optB88-vdW run on monoclinic In2GeSiO7 (No. 8) (remark: doubtful) finished: hole eff. mass (directional harmonic avg.) = 1.738 m0
WC run on ZnSnCl6 (R-3) (remark: doubtful) finished: hole eff. mass (directional harmonic avg.) = 1.039 m0
rVV10 run on demicheleite-(Br) (BiSBr) (Pnma) (remark: doubtful) finished: hole eff. mass (directional harmonic avg.) = 1.073 m0
PBE run on B2 potassium iodide finished: hole eff. mass (directional harmonic avg.) = 0.890 m0, GH = 5.34 GPa, Hill-averaged Young's modulus = 14.04 GPa, second-order elastic constant C11 = 31.60 GPa, second-order elastic constant C12 = 3.09 GPa; vs experimental value: KI (Fm-3m): shear modulus 5.96 GPa, Young's modulus 14 GPa